| formula | symmetry | functional | bulk modulus [GPa] | measured |
|---|---|---|---|---|
| CoCa₄O₆ | No. 167 | r²SCAN+U | 124 | - |
| Tb3ThN4 | Cmmm | r2SCAN | 174 | - |
| RuAu₂CuO₄ | No. 10 | r²SCAN+U | 146 | - |
| Sn₂Hf₆O | No. 128 | r2SCAN | 135 | - |
| Th₃N₄ | No. 166 | r²SCAN+rVV10 | 159 | - |
| CuYBaS₃ | No. 63 | r2SCAN | 58 | - |
| Zn₂GeO₄ | No. 74 | r²SCAN+U | 181 | Zn2GeO4 (R-3): bulk modulus 117.8 GPa (powder, 295 K, synchrotron X-ray diffraction in a diamond anvil cell) |
| Cu₂RuY₃ | No. 123 | r2SCAN | 86 | - |
| Zr4Se | P2/c | r2SCAN | 95 | - |
| Hf2CoIn | P4/mmm | r2SCAN | 118 | - |
| Zn₂Ag₁₀La | No. 69 | r2SCAN | 93 | - |
| ZrAgZn | P63/mmc | r2SCAN | 111 | - |
| LaSrTe₂ | No. 164 | r²SCAN+rVV10 | 47 | - |
| scheelite-type Mo₂CeNaO₈ | No. 82 | r²SCAN+U | 72 | - |
| V₄CuLi₃O₁₂ | No. 5 | r²SCAN+rVV10 | 40 | - |
| Sc₂Si | No. 62 | PBEsol | 85 | - |